Simulation summary

| Crystal | Space group | Case | Theory | Remark | Result | experimental value |
|---|---|---|---|---|---|---|
| CuBiTe | Pmn21 | - | HSE06 | - | calculated bandgap 0.00 eV | - |
| IrB | P-6m2 | - | HSE06 | - | density of states within about 0.2 eV of the Fermi energy 0.286 states/eV per atom; average Fermi velocity 5.659 10⁵ m/s; energy relative to the P4/nmm phase 13.93 meV/atom | - |
| Rh₈CoNi | P2/m | - | r²SCAN | doubtful | formation energy 0.02 eV atom⁻¹ | - |
| Cr₂FeCo₃Ga₂C₂ | Fmmm | - | r²SCAN | - | average volume per atom 10.9 Å³/atom | - |
| W₃Zn | Pm3̄n | in the unit cell of Nb₃Zn | PBEsol | - | mean NN distance 2.629 Å; ⟨dNN⟩ (W site, 14-fold coordination) 2.967 Å | - |
| scheelite-type PbMoO₄ | - | pressurized to 6 GPa | r²SCAN+rVV10+SOC | - | calculated bandgap 2.45 eV | - |
| Na2SrSe2 | P-3m1 | - | RS-DDH | - | calculated bandgap 3.97 eV | - |
| Mn₂B | I4/mcm | - | HSE06 | - | average volume per atom 8.3 Å³/atom | volume = 9.29 Å³/atom (diffraction) |
| low-pressure Mg₃BN₃ | - | (0001)-plane biaxial strain: +1.5% | rev-vdW-DF2 | - | elastic strain energy 3.689 meV/atom; average in-plane stress (tensile positive) 2.955 GPa | - |
| FeGa | P6/mmm | - | HISS | - | density of states within about 0.2 eV of the Fermi energy 0.242 states/eV per atom; spin polarization P close to the Fermi level -25.49 %; largest on-site spin moment 2.838 Bohr magnetons | - |
| Al₄Se₃S₃ | P1 | - | PBEsol | - | conduction-band effective mass 0.24 m₀ | - |
| ZrNbAl₄ | P6/mmm | - | r²SCAN | - | average volume per atom 17.1 Å³/atom | - |
| Mg₃Cu₂In | P4/mmm | (001)-plane biaxial strain: +0.75% | r²SCAN | - | density of states within about 0.2 eV of the Fermi energy 0.291 states/eV per atom | - |
| GaBNSb | Pmc2₁ | - | PBEsol | - | formation energy -0.04 eV atom⁻¹ | - |
| CuMn2InS4 | I-42m | - | r²SCAN+rVV10 | - | formation energy -0.94 eV atom⁻¹ | - |
| Co₂NiAl₃ | C2/m | - | LDA | doubtful: it includes the strain energy of another functional's geometry | formation energy -0.45 eV atom⁻¹ | - |
| InAlMo₂O₈ | P3̄m1 | (0001)-plane biaxial strain: +0.5% | PET-OMAD-S (machine-learned potential) | - | average volume per atom 16.1 Å³/atom | - |
| CdZnGe₂Bi₄ | I4̄ | - | PET-OMat-S (machine-learned potential) | - | softest optical mode frequency at q = 0 (negative if unstable) 10.73 cm⁻¹ | - |
| FrYTe₂ | P6₃/mmc | - | optB86b-vdW | - | calculated bandgap 1.24 eV | - |
| KIBr₂ | P6₃/mmc | - | SCAN | - | average volume per atom 48.0 Å³/atom | - |
| CdZnS2 | P-4m2 | +0.8% uniaxial strain along [001] | MS1 | - | average volume per atom 22.6 Å³/atom | - |
| Fe₂Ni₃Pd | P4/mmm | - | r²SCAN | - | density of states within about 0.2 eV of the Fermi energy 0.820 states/eV per atom; spin polarization P close to the Fermi level -61.56 %; isotropic shear modulus μ (Hill approximation) 73.26 GPa; modulus of elasticity (Hill average) 195.3 GPa; elastic stiffness constant C11 317.2 GPa; elastic stiffness constant C12 98.73 GPa | - |
| Ti₄WRu₃ | I4/mmm | - | r²SCAN | - | density of states within about 0.2 eV of the Fermi energy 0.716 states/eV per atom | - |
| Zr₄S₃Se₂Te₃ | P3m1 | in the unit cell of Mo₄S₃Se₂Te₃ | SCAN+rVV10 | - | density of states within about 0.4 eV of the Fermi energy 0.559 states/eV per atom | - |